formula	symmetry	functional	average volume per atom [Å³ per atom]	lab value
ScZr2C3	P-3m1	DFT-r2SCAN	14.2	-
MnVO3	Cc	r2SCAN+U	10.4	-
AgAuI2	C2/c	HSEsol	32.6	-
YAlGe	P63/mmc	DFT-r2SCAN	20.8	YAlGe (Cmcm): volume = 20.31 Å³/atom (diffraction)
Li2S	P63/mmc	r2SCAN+D4	15.4	Li2S (Fm-3m): volume = 15.62 Å³/atom (diffraction)
tantalum(V) oxide (Ta2O5)	Pmmn	DFT-HSE06	13.8	Ta2O5 (Pmmm): volume = 12.73 Å³/atom (diffraction)
Lu2NiP2	P-4m2	DFT-r2SCAN	18.1	-
AgTe4	C2	r2SCAN+rVV10	31.1	-
NdLuSc2O6	P21/m	DFT-r2SCAN	12.5	-
elemental mercury (Hg)	Immm	DFT-r2SCAN	26.3	Hg (P21/c): volume = 45.13 Å³/atom (diffraction)
Au2Si	Fm-3m	DFT-PBEsol	17.6	-
PbCu2MoO6	Pbca	r2SCAN+U	14.0	-
BaPt3Si	P4mm	DFT-PBEsol	19.2	-
CrH2	R-3m	HSE06+D3	7.2	-
silicon carbide (SiC)	R-3m	DFT-r2SCAN	18.3	SiC (R3m): volume = 10.35 Å³/atom (diffraction)
Ca2MgIrO6	P21/c	DFT-r2SCAN	11.4	-
Au2InSb	P-6m2	DFT-r2SCAN	22.9	-
La4O3N	Pm-3m	DFT-r2SCAN	17.4	-
Ti3B4N	R-3m	DFT-r2SCAN	8.8	-
TiTe5	Cmcm	r2SCAN+rVV10	31.9	-
Zn3BeS4	P63mc	DFT-r2SCAN	18.2	-
Sn2GeTe3	P3m1	DFT-r2SCAN	31.2	-
ordered NiTe0.5S1.5	P4332	r2SCAN+rVV10	18.2	-
ZnHf2Zr3Ta2O16	P1	DFT-r2SCAN	10.8	-
CsTi2SbO6	P-3	DFT-r2SCAN	17.8	-
Pd17Ga5Th10O18	I4/mmm	DFT-r2SCAN	15.2	-
Hf3GeO8	P-43m	DFT-r2SCAN	10.7	-
Ba2CaSb2	Pnma	r2SCAN+rVV10	38.1	-
BaLa2S2F4	I4/mmm	DFT-r2SCAN	19.2	-
W4Re3Ru	Im-3m	DFT-HSE06	15.2	-
La3Au3As4	I-43d	DFT-r2SCAN	23.8	-
NaBa4Al2B8O18Cl3	P42nm	DFT-r2SCAN	13.9	volume = 13.74 Å³/atom (293 K, diffraction)